First-principles data

According to GGA-PBEsol, SrBa$_2$Br$_5$Cl (Cm, no. 8) has a formation energy from the elements of -2.40 eV per atom.

At the MS0 level, half-Heusler MgAuSn (F-43m) shows a mean atomic volume of 21.8 A^3/atom. Experiment gives MgAuSn (F-43m) a volume of 21.95 Å³/atom (diffraction).

According to LDA, CsRbCa$_2$Sb$_2$ (P4mm, no. 99) has a hole effective mass m$_h$* harmonically averaged over directions of 0.838 m0.

According to PBEsol+D3(BJ), CaZnAsH (R-3m, no. 166) has a calculated bandgap energy of 0.69 eV.

At the LDA level, ScTaO4 (I-4m2) (-0.75% uniaxial strain along [001]) (remark: without LO-TO splitting) shows a highest phonon wavenumber at q = 0 (without LO–TO splitting) of 696 cm^-1.

At the PET-MAD-S 1.6 (machine-learned potential) level, MgZn$_4$Se$_3$Te$_2$ (R3m, no. 160) shows a mean atomic volume of 25.8 A^3/atom.

According to GGA-PBEsol, alpha-Sr2VO4 (I4/mmm) (+1% biaxial strain in the (001) plane) has a calculated bandgap energy of 0.00 eV. Experiment gives Sr2VO4 (I4/mmm) a band gap of 0.2 eV (film, optical conductivity).

At the LDA (VWN) level, HfTaPd$_{10}$ (C2/m, no. 12) (remark: doubtful: it includes the strain energy of another functional's geometry) shows a formation energy referenced to the Cmmm phases of TaPd$_5$ and HfPd$_5$ of -1.900 meV atom⁻¹.